DFT results

Measurements on Ti2O3 (R-3c) find a work function of 3.9 eV (single crystal, (10-12) face, UHV cleaved).
Q: What does WC give for the (0001) facet of corundum-type Ti2O3 (R-3c, no. 167) (6.9-Å-thick slab)?
A: The work function is 2.64 eV.

When LaTe3 (Cmcm) is measured, the work function is 4.7 eV (film, 20 nm, (010) face, Kelvin probe force microscopy immediately after exfoliation).
Task: estimate the PBE+D3 result for a free-standing 2D crystal of LaTe3 (Cmcm, no. 63) (thickness 1 layer).
Answer: work function 5.17 eV

Experimentally, WO2 (P21/c) has a work function of 4.95 eV.
Q: What does GGA-PBE give for the (100) facet of rutile WO2 (10.0-Å-thick slab)?
A: The work function is 5.90 eV.

Q: What does r²SCAN give for the (100) facet of YCo2Ge2 (I4/mmm, no. 139) (3.9-Å-thick slab)?
A: The work function is 4.32 eV.

Q: What does rVV10 give for a free-standing 2D crystal of Mn2SbPSe6 (R3, no. 146) (2L) (remark: doubtful)?
A: The work function is 4.54 eV.

Q: What does vdW-DF2 give for the (11-20) surface of La3ScGe3 (P-6m2) (4.7 Å film)?
A: The work function is 2.48 eV.

Task: estimate the r²SCAN result for As replacing Te (site 1 of 3) in a sheet of Hf2ZrSe3Te3 (16.7% As-doped).
Answer: work function 5.47 eV

Task: estimate the GGA-PBE result for the (100) surface of alpha-ZrSi (Pnma) (10.4 Å film).
Answer: work function 2.69 eV

Measurements on Al0.25Ga0.75N (alloy, P63mc) find a work function of 2.9 eV (film, (000-1) face, Si-doped n-type, N-polarity, 20 nm strained on GaN, cleaned surface, UPS).
Task: estimate the LDA result for the (010) facet of Ga3AlN4 (C2/m, no. 12) (7.5-Å-thick slab).
Answer: work function 4.91 eV

Q: What does PBE+D3 give for a (111) surface slab of Al (thickness: approx. 12 Å)?
A: The work function is 4.10 eV.

Experiment gives NbN (phase not stated) a work function of 3.92 eV.
Task: estimate the GGA-PBE result for the (11-20) facet of WC-type NbN (10.3-Å-thick slab).
Answer: work function 4.06 eV

Q: What does GGA-PBE give for the (100) facet of Pt2GeSi (Pmn2_1, no. 31) (5.5-Å-thick slab)?
A: The work function is 4.74 eV.